Simulation summary

We ran optB86b-vdW on hcp Ru [P63/mmc] and found that its V/N is 13.5 A^3/atom. In the lab, Ru (P63/mmc) shows a volume of 13.57 Å³/atom (diffraction). We ran PBE on monoclinic Zr3TiNb2N6 [Pm, #6] (uniaxial strain ∥ [100]: +1%) and found that its V/N is 11.3 A^3/atom. When Al4P2AsSb [P-42m] is calculated with GFN1-xTB (tight binding), the lowest zone-centre optic mode frequency (negative when imaginary) is 51.34 1/cm. We ran PET-OMAD-S (machine-learned potential) on A15 vanadium-gallium and found that its V/N is 13.2 A^3/atom. When tetragonal KNaHI [P4mm, #99] is calculated with GW (G0W0@PBE), the theoretical band gap is 5.64 eV. We ran LDA on rhombohedral MgHgS2 [R3m, #160] (under biaxial strain of -3% in the (0001) plane) and found that its theoretical direct gap E_g,dir is 0.751 eV. When orthorhombic Ca3VN3 [Cmcm, #63] is calculated with WC, the E_f is -1.43 eV/atom. When hexagonal MoPtS4 [P-6m2, #187] is calculated with r²SCAN (remark: doubtful: it includes the strain energy of another functional's geometry), the E_f is -0.34 eV/atom. We ran r²SCAN on gamma-silicon nitride (ε_biax = +1.5% in the (001) plane, all other strains zero) and found that its theoretical band gap is 3.77 eV. Experimentally, unstrained Si3N4 (cubic spinel, Fd-3m) has a band gap of 4.8 eV (powder, soft X-ray absorption and emission spectroscopy). When Ni2TiO4 [Fd-3m] is calculated with PBE (remark: doubtful: it includes the strain energy of another functional's geometry), the E_f is -1.63 eV/atom. We ran PBE on monoclinic Sn3GeSi2N8 [Pm, #6] (under uniaxial strain of +1.5% in the [010] direction, other dimensions fixed) and found that its conduction-band effective mass is 0.22 m0. We ran rev-vdW-DF2 on rhombohedral Zr2CN [R-3m, #166] (under biaxial strain of +0.5% in the (0001) plane) and found that its average DOS within approximately ±0.2 eV of the Fermi level is 0.255 states/eV per atom and its mean Fermi velocity ⟨v_F⟩ is 8.078 10⁵ m/s. We ran PBE on cubic SrCaSn2O6 [Fm-3m, #225] (under 7.5 GPa pressure) and found that its theoretical band gap is 1.98 eV. We ran PBEsol on orthorhombic Fe3CoB2 [Fmm2, #42] and found that its E_f is -0.37 eV/atom. We ran r2SCAN+rVV10 on tetragonal strontium aluminum niobate (Sr2AlNbO6) [P4/mmm, #123] (remark: doubtful: it includes the strain energy of another functional's geometry) and found that its E_f is -3.35 eV/atom. When Si5C4Ge [Imm2] is calculated with optB88-vdW (remark: doubtful: it includes the strain energy of another functional's geometry), the E_f is 0.02 eV/atom. We ran PBEsol on BaCaTi2O6 [Imm2] and found that its longest O bond length in the first coordination shell is 1.971 Å. We ran PBEsol on wurtzite gallium phosphide [P63mc, #186] (under biaxial strain of -1% in the (10-10) plane) and found that its E(ε) − E(0) is 2.531 meV atom⁻¹ and its average in-plane stress (tensile positive) is -1.924 GPa. When CuAu-I-type Ga2AsSb (under uniaxial strain of +1% in the [001] direction, other dimensions fixed) is calculated with PBE, the E(ε) − E(0) is 0.680 meV atom⁻¹ and the applied uniaxial stress (σ > 0 for tension) is 0.831 GPa. When rhombohedral Mg2SnGeO6 [R3, #146] is calculated with MACE-MPA-0 (machine-learned potential), the G_Hill is 80.56 GPa, the VRH Young's modulus is 205.0 GPa, the C11 is 297.1 GPa, the C12 is 119.9 GPa, the C13 is 75.03 GPa and the C33 is 235.1 GPa. We ran MACE-MPA-0 (machine-learned potential) on Mn4Te3Se [R-3m] and found that its G_Hill is 26.09 GPa, its VRH Young's modulus is 65.57 GPa, its Poisson's ratio (Hill) is 0.256, its longitudinal sound velocity v_l (polycrystalline) is 3.613 km s⁻¹, its transverse acoustic velocity v_T in polycrystalline form is 2.068 km s⁻¹ and its Debye temperature from elastic constants is 239.9 K. When trigonal TaNbN2 [P3m1, #156] is calculated with r2SCAN+rVV10 (remark: doubtful: it includes the strain energy of another functional's geometry), the E_f is -0.99 eV/atom. We ran MACE-MPA-0 (machine-learned potential) on zinc blende aluminum phosphide (under biaxial strain of -1% in the (110) plane) and found that its V/N is 20.4 A^3/atom. When rhombohedral GaAl4PAs4 [R3m, #160] is calculated with GFN1-xTB (tight binding), the G_Hill is 30.32 GPa, the VRH Young's modulus is 78.79 GPa, the C11 is 113.3 GPa, the C12 is 45.33 GPa, the C13 is 37.83 GPa and the C33 is 120.1 GPa.